Simulation summary

[r²SCAN] In2AlPAs2 (space group P3m1), at 3 GPa: CBM effective mass = 0.09 m_0
[HSE06+D3] Kr (space group Fm-3m): E_onset (α = 10 μm⁻¹) = 9.211 eV, R at 589 nm = 2.300 %, index of refraction n for 589 nm light = 1.357, imaginary refractive index (589 nm) = 0.000, index of refraction n for 193 nm light = 1.435, imaginary refractive index (193 nm) = 0.000; vs experiment: Kr (solid, Fm-3m): refractive index = 1.367 (at 589 nm, 67 K)
[r²SCAN] RhNiCu5 (space group Cm): density of states within about 0.2 eV of the Fermi energy = 0.517 states/eV per atom, spin polarization near the Fermi level = -4.94 %, maximum spin magnetic moment on a single atom = 0.491 μB
[r²SCAN] hexagonal Ge2Bi2Te5, under biaxial strain of -0.8% in the (0001) plane: directionally averaged hole effective mass (harmonic mean) = 0.135 m_0
[r²SCAN] FeO2Cl (space group C2/m): mean atomic volume = 13 Å³ per atom
[r²SCAN] W3Hf2Ta3 (space group Immm): formation energy = 0.1 eV per atom
[vdW-DF-C09] TaSe2 (space group R3m), at 6 GPa: bulk modulus = 94 GPa; vs experiment: TaSe2 (phase not stated) at ambient pressure: bulk modulus = 44 GPa
[r2SCAN+D3(BJ)] COTe (space group R3m) (remark: without LO-TO splitting): highest optical phonon frequency at Γ = 1976 cm⁻¹
[r²SCAN] Ni3IrZr2Si4 (space group P-4m2), under biaxial strain of +0.5% in the (001) plane: mean atomic volume = 14 Å³ per atom
[HSE12s] Fe2S3N (space group Cc) (remark: doubtful): theoretical electronic band gap = 1.0 eV
[HSE] InGa3Sb3As (space group R3m), -1% uniaxial strain along [11-20]: theoretical electronic band gap = 0.5 eV
[rev-vdW-DF2] SnV2S5Te (space group P3m1): density of states within about 0.2 eV of the Fermi energy = 0.488 states/eV per atom, spin polarization near the Fermi level = -53.35 %, maximum spin magnetic moment on a single atom = 0.704 μB
[HSE] SrBaO2 (space group P-3m1): theoretical electronic band gap = 4.0 eV
[MACE-MPA-0 (machine-learned potential)] In3Cu3Pd2 (space group P-62m) (remark: doubtful: it relaxed to a cell whose proportions differ from the given one's by over 8%; without LO-TO splitting): highest optical phonon frequency at Γ = 178 cm⁻¹
[PET-MAD-S 1.6 (machine-learned potential)] CsBrF2 (space group R-3m): mean atomic volume = 31 Å³ per atom
[B1WC] C2HgN2Se2 (space group C2/m), at 0.5 GPa: theoretical electronic band gap = 2.9 eV
[GFN1-xTB (tight binding)] h-BN (space group P63/mmc), -1.2% uniaxial strain along [1-100]: mean atomic volume = 9 Å³ per atom; vs experiment: unstrained BN (P63/mmc): volume = 9.04 Å³/atom (diffraction)
[HSE] Au2Nb (space group P6/mmm), -4.5% biaxial strain parallel to (11-20), zero out-of-plane strain: density of states within about 0.2 eV of the Fermi energy = 0.185 states/eV per atom
[MACE-MPA-0 (machine-learned potential)] Cu5Mg (space group P-62m): minimum optical phonon frequency ω_min at the Γ point (imaginary modes negative) = 107.5 cm⁻¹
[r²SCAN] AlCoMn2 (space group F-43m): formation energy = -0.2 eV per atom
[HSE] PtCo2Nb (space group Fm-3m): theoretical electronic band gap = 0.0 eV
[r²SCAN] Ag2HgSnSTe3 (space group Cm), +1.6% biaxial strain in the (010) plane: length of lattice vector a = 8.962 Å, cell parameter along the b axis = 8.874 Å, c-axis lattice parameter = 7.800 Å, volumetric mass density = 6.181 g cm⁻³, mean nearest-neighbour distance = 2.645 Å, d_min(S–first shell) = 2.442 Å
[r2SCAN+rVV10] HfAu2Ba2S5 (space group C2/m) (remark: doubtful: this method may have relaxed the cell to another structure than the given one): mean atomic volume = 23 Å³ per atom
[PET-MAD-S 1.6 (machine-learned potential)] Ti2TaIr (space group P4/mmm): bulk modulus = 162 GPa
[r2SCANh] Ag4MgCaSi2S8 (space group Amm2): theoretical electronic band gap = 2.6 eV
[HSE] In5GaAs3Sb3 (space group Pmm2), fixed GaIn5P3Sb3 cell: theoretical electronic band gap = 0.5 eV
[MS-PBEl] cubic Fe3O4, shear strain of +4.5% between the [110] and [001] directions: total magnetic moment per atom = 0.6 Bohr magnetons per atom; vs experiment: unstrained Fe3O4 (inverse spinel, Fd-3m): saturation moment per atom = 0.586 μB (low temperature)
[N12] Sb4Te3 (space group R-3m), uniaxial [11-20] strain of -3%: energy difference ΔE with respect to the unstrained lattice = 4.406 meV atom⁻¹, uniaxial stress (tension positive) = -1.405 GPa
[LDA (VWN)] Al2Zn2FeMn3 (space group Fmmm): total magnetic moment per atom = 1.2 Bohr magnetons per atom
[r²SCAN] MnPd2Al4 (space group R-3m), spins ferromagnetic: density of states within about 0.4 eV of the Fermi energy = 0.440 states/eV per atom, spin polarization near the Fermi level = -27.49 %, maximum spin magnetic moment on a single atom = 3.296 μB
[r2SCAN+SOC] Pd6NbTa (space group P-6m2), under biaxial strain of +2% in the (11-20) plane: density of states within about 0.2 eV of the Fermi energy = 0.483 states/eV per atom
[HSE] BaMnSb2O8 (space group C2/m): mean atomic volume = 15 Å³ per atom